Calculated properties

r2SCAN+rVV10 predicts that MgSb2O6 (Pbcn) has a calculated bandgap energy of 2.40 eV. In experiments on MgSb2O6 (P42/mnm), the band gap is 4.05 eV (powder, UV-vis diffuse reflectance).